Calculated properties

DFT-PBE predicts that Cd2BiAsS6 in #162 has a V/N of 25.8 Å³/atom.
Measurements on LaNbO4 (C2/c) at ambient pressure find a volume of 13.85 Å³/atom (diffraction). DFT-PBE predicts that scheelite LaNbO4 (at 3 GPa) has a V/N of 14.1 Å³/atom.
DFT-PBE gives CaFeCoBi2 intermetallic in #119 a V/N of 23.1 Å³/atom.
DFT-PBE predicts that ordered Cd0.5Hg0.5S0.5Te0.5 in #25 (-1% biaxial strain in the (001) plane) has a V/N of 31.1 Å³/atom.
In experiments on unstrained Ag (P63/mmc), the volume is 17.81 Å³/atom (diffraction). DFT (LDA) predicts that hcp Ag in #194 (-3% biaxial strain in the (0001) plane) has a V/N of 15.6 Å³/atom.
DFT-PBEsol predicts that InLi3H8N4 in I-4 has a V/N of 10.1 Å³/atom.
PET-MAD-S 1.6 (machine-learned potential) gives the indium lithium oxide InLiO in #123 (+0.8% biaxial strain in the (110) plane) a V/N of 13.4 Å³/atom.
PET-OMat-S (machine-learned potential) gives Hf2WMo2C5 in R-3m (-2% biaxial strain in the (0001) plane) a V/N of 11.0 Å³/atom.
DFT-PBE predicts that NiCuAl2 intermetallic in #123 (+0.5% biaxial strain in the (100) plane) has a V/N of 12.7 Å³/atom.
Experimentally, unstrained Mo2CoS4 (C2/m) has a volume of 15.82 Å³/atom (diffraction). GFN1-xTB (tight binding) predicts that Mo2CoS4 in C2/m (+2% biaxial strain in the (010) plane) has a V/N of 16.4 Å³/atom.
DFT-PBE predicts that VGe2Sb in #160 has a V/N of 20.4 Å³/atom.
DFT-r2SCAN gives GeTiO4 in Cmmm a V/N of 9.9 Å³/atom.
DFT-r2SCAN predicts that Y3AlO6 in R-3 has a V/N of 13.0 Å³/atom.
CHGNet 0.3.0 (machine-learned potential) gives CaH2GeO4 in #122 (at 6 GPa) a V/N of 9.9 Å³/atom.
DFT (LDA) predicts that Pb2Zr2N3F3 in Pmmm (at 10 GPa) has a V/N of 13.5 Å³/atom.
DFT-PBE gives BaCoSnSe4 in I-4 a V/N of 30.9 Å³/atom.